First-principles data

tetragonal Mo3Co4Ni5 [P4/mmm] | r2SCAN | cell volume per atom: 11 Å³ per atom
tetragonal germanium disulfide [I-42d], uniaxial [001] strain of -1.5% | PBEsol | cell volume per atom: 24 Å³ per atom; vs expt.: unstrained GeS2 (I-42d): volume = 22.88 Å³/atom (diffraction)
cubic Pd3In [Pm-3m], (110)-plane biaxial strain: +3.6% | LDA | cell volume per atom: 16 Å³ per atom
tetragonal Cs2FeBrF6 [I4/mmm] | MACE-MPA-0 (machine-learned potential) | cell volume per atom: 21 Å³ per atom
tetragonal VNi [P4/mmm] | LDA | cell volume per atom: 11 Å³ per atom
orthorhombic Ni3AuCu2Sn2 [Amm2] | MACE-MPA-0 (machine-learned potential) | cell volume per atom: 15 Å³ per atom
orthorhombic Fe2TlTe3 [Cmcm] | MACE-MPA-0 (machine-learned potential) | cell volume per atom: 28 Å³ per atom
monoclinic magnesium orthostannate [C2/m], uniaxial [100] strain of -0.75% | PET-OMat-S (machine-learned potential) | cell volume per atom: 12 Å³ per atom
V5W2 [I4/mmm] | PET-OMat-S (machine-learned potential) | cell volume per atom: 14 Å³ per atom
orthorhombic C2HCl5 [Pnma], at p = 2 GPa | rVV10 | cell volume per atom: 19 Å³ per atom
trigonal Al4N2AsSb [P3m1], at p = 10 GPa | PBEsol | cell volume per atom: 14 Å³ per atom
CdPb4Se5 [I4/mmm] | MACE-MPA-0 (machine-learned potential) | cell volume per atom: 29 Å³ per atom